DFT results

HSE06@PBE run on hexagonal gallium(III) nitride(10-10) surface, slab thickness = 11.0 Å finished: computed bandgap = 2.8 eV [expt.: bulk GaN (2H, P63mc): band gap 3.44 eV (direct)]
r2SCAN+D3(BJ) run on 4H-gallium(II) selenide, 2D sheet, 3 ML finished: computed bandgap = 1.8 eV [expt.: GaSe (P63mc): band gap 2.3 eV (film, 3 layers, 77 K, scanning tunnelling spectroscopy)]
HSE06@PBE run on SnSeS in P1, no. 1, 2D sheet, 2 ML finished: computed bandgap = 1.7 eV [expt.: SnSeS (alloy, P-3m1): band gap 1.59 eV (nanostructure, diffuse reflectance)]
DFT (PBE) run on ScZr2C3(001) surface in I4/mmm, no. 139, slab thickness = 20.8 Å finished: computed bandgap = 0.0 eV
PW91 run on CoFe in Cmme, (001) surface, 7.9 Å film finished: computed bandgap = 0.0 eV [expt.: bulk CoFe (phase not stated): band gap 0 eV (metallic, no gap)]
AM05 run on TiWRuCu(110) surface in P4mm, no. 99, slab thickness = 6.6 Å finished: computed bandgap = 0.0 eV
HSE06 hybrid DFT run on B1 lead sulphide(110) surface, slab thickness = 10.6 Å finished: computed bandgap = 0.5 eV [expt.: bulk PbS (galena, Fm-3m): band gap 0.4 eV]
revPBE run on TiHf2NbO8 in Pmmm, no. 47 finished: computed bandgap = 0.0 eV
DFT (PBEsol) run on PbSbS2Br in C2/m, (100) surface, 20.5 Å film finished: computed bandgap = 0.7 eV
HSE06@PBE run on LaYO2I2 in Imma, no. 74, 2D sheet, 1 ML finished: computed bandgap = 4.8 eV
DFT (PBEsol) run on CsCl-type LaHg(110) surface in Pm-3m, no. 221, slab thickness = 11.1 Å finished: computed bandgap = 0.0 eV
HSE06@PBE run on Sn3GeSi4C8 in R3m, no. 160 finished: computed bandgap = 1.7 eV
DFT (PBE) run on lithium indium tungstate in P2, no. 3 finished: computed bandgap = 3.0 eV
WC run on Sn3PtSe4S4 in C2/m, no. 12 finished: computed bandgap = 0.3 eV
DFT (PBE) run on Co2NiSi6 in P-3m1, (11-20) surface, 3.8 Å film finished: computed bandgap = 0.0 eV
DFT (PBE) run on ordered Ge0.25Si0.75 in P3m1, no. 156 finished: computed bandgap = 0.4 eV